{"compound": "TiCrCl6", "system": "sheet", "method": "AM05", "remark": "doubtful: the cell and its end members may not have kept one structure", "ΔE_mix vs. isostructural 2D CrCl₃ and 2D TiCl₃ [meV/atom]": 13.68}
{"compound": "HfPtAl", "space_group": "P6̄2m", "system": "(101̄0)-oriented surface, slab thickness = 18.4 Å", "method": "vdW-DF2", "WF [eV]": 4.4}
{"compound": "Nb2CN", "space_group": "Imm2", "system": "S substituting for N, 25% S", "method": "DFT (r2SCAN)", "length of lattice vector a [Å]": 3.058, "unit-cell edge length b [Å]": 5.850, "unit cell dimension c [Å]": 5.272, "average distance from the dopant site to its 6 nearest neighbors [Å]": 2.392, "volumetric strain based on volume per atom [%]": 5.492}
{"compound": "Ta₂Mo", "space_group": "P4/mmm", "method": "DFT (r2SCAN)", "volume [Å^3/atom]": 17}
{"compound": "MgCe", "space_group": "Pm-3m", "system": "neutral Mg-on-Ce antisite, 32-atom cell", "method": "DFT-PBEsol", "remark": "doubtful", "average nearest-neighbor outward relaxation at the defect site [Å]": -0.077, "largest displacement of a host atom [Å]": 0.077}
{"compound": "CdZn₂Te₃", "space_group": "Cc", "system": "Tl_Cd defect, substituted fraction x = 1/6", "method": "DFT (LDA)", "remark": "doubtful: it includes the strain energy of another functional's geometry", "ΔE_sub [eV]": 1.2}
{"compound": "Mg3V2O8", "space_group": "Cmce", "system": "Co substituting for Mg (site 1 of 2), 1 in 6", "method": "DFT (r2SCAN)", "length of lattice vector a [Å]": 6.020, "unit-cell edge length b [Å]": 11.44, "unit cell dimension c [Å]": 8.284, "average distance from the dopant site to its 6 nearest neighbors [Å]": 2.080, "volumetric strain based on volume per atom [%]": -0.260}
{"compound": "BaMgBiF", "space_group": "P4/nmm", "system": "(100)-oriented surface, slab thickness = 7.0 Å", "measured": "bulk BaMgBiF (LaOAgS-type (1111) tetragonal, P4/nmm): band gap 0.9 eV (powder, diffuse reflectance)", "method": "hybrid DFT (HSE06)", "theoretical energy gap [eV]": 0.9}
{"compound": "RhTaO₄", "space_group": "P2/c", "method": "DFT-PBEsol", "transverse acoustic velocity v_T in polycrystalline form [km/s]": 3.038, "Debye temperature from elastic wave velocities [K]": 458.4}
{"compound": "dinickel silicide (Ni₂Si)", "space_group": "P6̄2m", "method": "DFT (LDA)", "D(E) averaged from about 0.4 eV below to about 0.4 eV above E_F [states/eV per atom]": 0.440}
{"compound": "Sc₃Si", "space_group": "Pnma", "system": "neutral V_Sc defect (12-fold site), 32-atom simulation cell, Sc-rich chemical potentials", "method": "DFT-PBEsol", "formation energy [eV]": 2.8}
{"compound": "α-Sn", "space_group": "Fd-3m", "system": "(311) surface, 5.9 Å film, hydrogen-capped", "method": "SCAN+rVV10", "excess energy per unit surface area vs. the bulk and free H₂ molecules [J m⁻²]": 0.716}